Calculated properties

formula, space group, case, functional, remark, result, experiment
orthorhombic BeMg2Te3, "Cmc21, no. 36", -, HSE06, -, calculated direct band gap 3.511 eV; median optical transition energy 5.777 eV, -
rhombohedral ordered Ge0.75Sn0.25Se0.25Te0.75, "R3m, no. 160", -, r²SCAN0+SOC, -, calculated E_g 1.18 eV, -
monoclinic HfGeN2O, "Cc, no. 9", (001) in-plane biaxial strain of -1%, PBEsol, -, m_e* 0.62 m₀, -
Cs2Rb2KCuBi2, R-3m, -, HSE06, -, m_e* 0.15 m₀, -
monoclinic C4H2N2O4, "P21/c, no. 14", external pressure of 4.5 GPa, r²SCAN+rVV10, -, atomic volume 8.4 Å3/atom, -
cubic SrPtF6, "Fm-3m, no. 225", (001) in-plane biaxial strain of +3%, PBEsol, -, strain energy 13.02 meV/atom; mean in-plane stress (negative in compression) 3.274 GPa, -
monoclinic ZrSe3, "P21/m, no. 11", (001) in-plane biaxial strain of +3%, GFN1-xTB (tight binding), -, strain energy 13.52 meV/atom; mean in-plane stress (negative in compression) 3.093 GPa, -
KBiZr2O6, R3, -, BEEF-vdW, -, calculated direct band gap 3.648 eV, -
orthorhombic PtSn4, "Ccce, no. 68", under uniaxial strain of +0.5% in the [100] direction, HSE06, -, calculated E_g 0.00 eV, "unstrained PtSn4 (orthorhombic PtSn4 type, Ccce): band gap = 0 eV (metallic, no gap)"
cubic VMnFeIn, "F-43m, no. 216", -, PBEsol, doubtful, DOS near E_F (about ±0.2 eV) 0.723 states/eV per atom; average band velocity magnitude at E_F 1.788 10⁵ m/s; spin polarization around the Fermi energy -81.46 %; Hill-averaged shear modulus G_H 83.65 GPa; modulus of elasticity (Hill average) 219.8 GPa; C11 286.9 GPa, -
monoclinic NiPd7B4, "Cm, no. 8", under uniaxial strain of -0.8% in the [001] direction, r²SCAN, -, atomic volume 12.3 Å3/atom, -
tetragonal ScRhPtSn, "I-4m2, no. 119", -, LAK, doubtful: it includes the strain energy of another functional's geometry, formation energy per atom -0.86 eV/atom, -
tetragonal Fe4IrIn5, "P4/mmm, no. 123", -, PBEsol+SOC, "doubtful: the average over energy may be far from the value at the Fermi level itself, and can even change the other way", DOS near E_F (about ±0.2 eV) 1.071 states/eV per atom, -
tetragonal ScSi2, "I41/amd, no. 141", -, RPA@r²SCAN, -, formation energy per atom -0.30 eV/atom, -
orthorhombic TiSSe, "I212121, no. 24", -, PBEsol, -, static dielectric constant 12.4, -
monoclinic Ba2Cu2Cd2O5, "C2/m, no. 12", -, PBEsol, without LO-TO splitting, highest optical phonon frequency at Γ 519 cm^-1, -